Computed values

Task: estimate the r²SCAN result for NaAgO [No. 139].
Answer: volume 17.0 Å³ per atom
As measured, it has a volume of 17.43 Å³/atom (diffraction).